DFT results

formula & space group & system & theory & remark & result & experimental value \\
\hline
hexagonal La₂O₂S & - & - & GGA-PBEsol & - & bulk elastic modulus 108 GPa & - \\
rock-salt LiCl & - & - & r²SCAN & - & electron effective mass m* 0.48 m0 & - \\
CaAlSiH & P3m1 & - & GGA-PBE & - & formation energy from the elements -0.40 eV/atom & - \\
zinc-blende ZnSe & F-43m & +2% biaxial strain in the (001) plane & GGA-PBEsol & - & arithmetic mean of the Voigt and Reuss shear moduli 28.46 GPa; Hill Young's modulus EH 73.93 GPa; strain energy 3.645 meV/atom; avg. in-plane stress (+ = tension) 1.427 GPa; VRH Poisson's ratio 0.299 & unstrained ZnSe (F-43m): shear modulus = 29 GPa (polycrystal, 298 K), Young's modulus = 70 GPa (polycrystal, CVD); unstrained ZnSe (zinc blende, F-43m): Poisson's ratio = 0.28 \\
fluorite-type HgF₂ & - & uniaxial strain ε = -1.6% along [111] & GGA-PBEsol & - & cell volume per atom 14.2 Å³/atom & unstrained HgF2 (Fm-3m): volume = 14.17 Å³/atom (diffraction) \\
CsO & P6₃/mmc & - & PBE0@PBE & - & calculated minimum direct band gap 4.723 eV & - \\
purple plague (AuAl2) & Fm-3m & +1.6% biaxial strain in the (110) plane, other dimensions held & PBE+SOC & - & density of states N(E) averaged over approximately EF ± 0.2 eV 0.293 states/eV per atom; mean Fermi speed 10.20 10⁵ m/s & - \\
Ta3HfC4 & P4/mmm & - & LDA+SOC & doubtful: it includes the strain energy of another functional's geometry & formation energy from the elements -0.74 eV/atom & - \\
InPd₂Au & P3̄m1 & lattice fixed to that of AuAg₂In & AM05 & - & density of states N(E) averaged over approximately EF ± 0.2 eV 0.531 states/eV per atom & - \\
VHfB₂ & P4/mmm & - & GGA-PBEsol & - & second-order elastic constant C13 65.00 GPa; second-order elastic constant C33 473.3 GPa; second-order elastic constant C44 84.08 GPa; directionally averaged bare plasma frequency 5.910 eV; in-plane Drude plasma frequency 5.871 eV; intraband plasma energy for polarisation parallel to the c axis 5.986 eV & - \\
hcp Os & - & +0.75% shear deformation between [0001] and [11̄00] & GGA-PBEsol & - & density of states N(E) averaged over approximately EF ± 0.2 eV 0.588 states/eV per atom; mean Fermi speed 8.010 10⁵ m/s; directionally averaged bare plasma frequency 8.588 eV; directionally averaged resistivity–mean free path product 5.482 10⁻¹⁶ Ω m²; strain energy 0.665 meV/atom; shear stress σs 2.047 GPa & - \\
AlInO₃ & R3m & under biaxial strain of -1.2% in the (0001) plane & r²SCAN & - & calculated energy gap 3.09 eV & - \\
T2-Al₂MgC₂ & - & -3% axial strain along [112̄0] at fixed cross-section & GGA-PBEsol & - & strain energy 11.53 meV/atom; uniaxial normal stress (compression negative) -11.06 GPa & - \\
Na2Te & Fm-3m & -0.8% uniaxial strain along [110] & rev-vdW-DF2 & - & cell volume per atom 31.8 Å³/atom & unstrained Na2Te (Fm-3m): volume = 32.60 Å³/atom (diffraction) \\
InAlP2 & P3m1 & - & B3LYP & - & calculated minimum direct band gap 2.864 eV & Al0.5In0.5P (alloy, F-43m): smallest direct gap = 2.61 eV (film, 6e+17 carriers per cm³, p-type cladding layer in laser structure, photoreflectance) \\
NiAs-type MgSe & - & - & PET-OMAD-S (machine-learned potential) & - & total energy with respect to the NaCl-type structure 8.00 meV/atom & - \\
MgAgAs-type PtLuSb & - & - & HSE06 & - & calculated minimum direct band gap 0.610 eV & - \\
WBeO₄ & F4̄3m & - & GGA-PBEsol & - & bulk elastic modulus 87 GPa & - \\
VTiGe₂ & P4/mmm & - & MACE-MPA-0 (machine-learned potential) & without LO-TO splitting & highest phonon wavenumber at q = 0 (without LO–TO splitting) 266 cm-1 & - \\
fluorite-type PtAl2 & Fm-3m & +3% biaxial strain in the (110) plane & revPBE & - & cell volume per atom 18.1 Å³/atom & unstrained PtAl2 (Fm-3m): volume = 17.20 Å³/atom (diffraction) \\
Mg₂SrN₂ & P3̄m1 & under biaxial strain of +1.6% in the (0001) plane & LDA & - & hole conductivity effective mass (directional harmonic mean) 0.433 m0; strain energy 4.904 meV/atom; avg. in-plane stress (+ = tension) 3.535 GPa & - \\
AlIn₂As₃ & I4̄m2 & - & GGA-PBEsol & - & bulk elastic modulus 61 GPa & - \\
Heusler InNi₂Zr & Fm3̄m & - & GGA-PBEsol & - & bulk elastic modulus 157 GPa & - \\
Ga₂CuLiTe₄ & I4̄ & - & PET-OMAD-S (machine-learned potential) & - & cell volume per atom 27.9 Å³/atom & - \\